DFT results

According to GGA-PBEsol, trigonal AlGaCu₂O₄ [P3̄m1] (at a pressure of 12 GPa) has a volume of 9.8 Å³/atom.

According to HSE06 hybrid DFT, CsNa2Bi [Pmmn] (-0.5% uniaxial strain along [010]) has a volume of 41.4 Å³/atom.

At the r2SCAN meta-GGA level, MAX-phase AlTi₂N shows a volume of 13.1 Å³/atom.

At the PET-MAD-S 1.6 (machine-learned potential) level, IrBiS [P213] shows a volume of 19.8 Å³/atom.

At the GGA-PBEsol level, Sc5InN6 [P2/m] shows a volume of 11.4 Å³/atom.

According to DFT-LDA, tetragonal ZrSc₃Sb₂ [P4̄m2] has a volume of 21.7 Å³/atom.

At the SevenNet-l3i5 (machine-learned potential) level, cubic AlTl₂LiF₆ [Fm3̄m] shows a volume of 14.2 Å³/atom.

In experiments on unstrained SnSe (Fm-3m), the volume is 27.27 Å³/atom (diffraction). According to HSE06 hybrid DFT, rock-salt stannous selenide (under uniaxial strain of -1.5% in the [111] direction) has a volume of 26.9 Å³/atom.

According to HISS, VPd2Ag [P4/mmm] has a volume of 15.0 Å³/atom.

Experimentally, TiSi2 (Fddd) has a volume of 14.14 Å³/atom (diffraction). At the PET-MAD-S 1.6 (machine-learned potential) level, hexagonal C40 titanium disilicide shows a volume of 13.9 Å³/atom.

At the HSE06 hybrid DFT level, SnSi6C [P3m1] shows a volume of 19.1 Å³/atom.

At the GGA-PBEsol level, monoclinic CuCrSe₄ [P2/m] shows a volume of 19.6 Å³/atom.

According to rVV10, trigonal HfZrS₃Te [P3m1] (ε_biax = -0.5% in the (0001) plane) has a volume of 25.0 Å³/atom.

According to PET-OMAD-S (machine-learned potential), La3GeTe2 [P-3m1] has a volume of 32.1 Å³/atom.

At the GGA-PBEsol level, CuAl2AsSe2 [I-4m2] shows a volume of 21.8 Å³/atom.

As measured, SiS2 (I-42d) has a volume of 21.34 Å³/atom (diffraction). According to DFT-LDA, CdI2-type SiS2 [P-3m1] has a volume of 17.4 Å³/atom.

At the HSE06 hybrid DFT level, tetragonal Ru₂MoTi₃ [P4/mmm] shows a volume of 14.7 Å³/atom.

At the r2SCAN meta-GGA level, triclinic LiNa₃H₄Se₄ [P1] shows a volume of 23.2 Å³/atom.

According to r²SCAN+rVV10, orthorhombic Pt₅Ru [Cmmm] has a volume of 14.8 Å³/atom.

At the HSE06 hybrid DFT level, trigonal TaHf₂C₃ [P3̄m1] shows a volume of 11.9 Å³/atom.

At the HSE06 hybrid DFT level, cubic KPN₂ [Fd3̄m] shows a volume of 12.7 Å³/atom.

According to r²SCAN+rVV10, rhombohedral Ge₂MnSe₄ [R3̄m] (at a pressure of 3 GPa) has a volume of 20.6 Å³/atom.

At the EAM (force field) level, orthorhombic WTi₅ [Cmmm] shows a volume of 17.4 Å³/atom.

At the GGA-PBEsol level, tetragonal Ni₂Ru₂Mo [I4mm] shows a volume of 12.6 Å³/atom.